* elemental gallium(010) [Cmce, #64], slab thickness = 15.5 Å: PBE mean nearest-neighbor separation 2.632 Å, slab thickness d between the centres of the outermost atoms 13.81 Å, smallest interatomic separation 2.581 Å
* marcasite-type copper diselenide(100), slab thickness = 10.1 Å: PBE work function Φ 5.01 eV
* Sc₂O₂Se [I4/mmm, #139], Cl_Se defect, 1-in-5 replacement: PBEsol substitution energy E_sub -0.22 eV
* InGa2Al2N5 [R3m], O substituting for N (next to 3 Al and 1 Ga), 20% O: r²SCAN cell length a 3.185 Å, lattice parameter c 44.38 Å, relative change in mean atomic volume 10.00 %
* hafnium(III) nitride(101̄0) [P6₃/mmc, #194], slab thickness = 8.1 Å: PBEsol mean nearest-neighbor separation 2.195 Å, slab thickness d between the centres of the outermost atoms 6.774 Å, smallest interatomic separation 2.161 Å
* Mg₃NH₃ [Pm3̄m, #221]: PBE computed largest energy gap near the Fermi level 3.458 eV, computed E_LUMO − E_HOMO 3.458 eV
* TiGeN₂O [Cc, #9]: PBEsol direction-averaged hole mass mh (harmonic mean) 1.872 m_e, ΔH_mix relative to Ti₂N₂O (Cmc21) and Ge₂N₂O (Cmc21) 33.29 meV/atom
* WMoS₂Se₂ [P3m1, #156], Fe_Mo defect, 1-in-4 replacement: PBE total magnetic moment per cell 2 μB, maximum atom-resolved spin moment 1.953 μB
* InAlAsP [Pmm2, #25]: PBEsol cell length a 4.067 Å, unit-cell edge length b 4.092 Å, lattice parameter c 5.766 Å
* RbAuI₃ [C2/m, #12]: r²SCAN volume 42.2 Å³/atom [experiment: volume = 40.85 Å³/atom (295 K, diffraction)]
* FeCoNi [Imm2]: LDA formation enthalpy 0.03 eV per atom
* Au2Tl3Ga [Fmm2]: PET-OMAD-S (machine-learned potential) formation enthalpy 0.01 eV per atom
* WMoS4 [Pm], sheet, 1 layer: HSE06@PBE computed band gap 2.37 eV [experiment: WMoS4 (alloy, P63/mmc): optical gap = 1.87 eV (1 layer, reflectance contrast at room temperature)]
* Ga₂AlP₃ [P3m1, #156]: LDA cell length a 3.827 Å, lattice parameter c 9.372 Å, density 3.622 g cm⁻³, mean nearest-neighbor separation 2.341 Å, smallest interatomic separation 2.335 Å
* Na3Ba3Bi2P [P-6]: PBEsol density 5.242 g cm⁻³, mean nearest-neighbor separation 3.237 Å, cell length a 8.311 Å, lattice parameter c 4.924 Å, mean bond length at the P site for 9-fold coordination 3.309 Å, mean bond length at the Bi site for 9-fold coordination 3.398 Å
* wurtzite GaN [P63mc], (10-10) surface, 13.9 Å film: PBEsol ionisation energy 5.76 eV [experiment: GaN (P63mc): ionisation energy = 7.5 eV (p-type; sum of electron affinity and band gap)]